First-principles data

Formula & Symmetry & Theory & Result & expt. \\
\hline
LaNiO3 & P4/mbm, no. 127 & r²SCAN & lattice constant a 5.383 Å; lattice constant c 3.868 Å; ρ 7.276 g/cm3; mean nearest-neighbor separation 2.047 Å & LaNiO3 (rhombohedral, R-3c): density 7.219 g/cm³ \\
D019 Co3Mo & P63/mmc, no. 194 & GGA-PBEsol & formation energy -0.11 eV per atom & formation enthalpy -21.2 kJ/mol (298 K, solid-electrolyte emf data) \\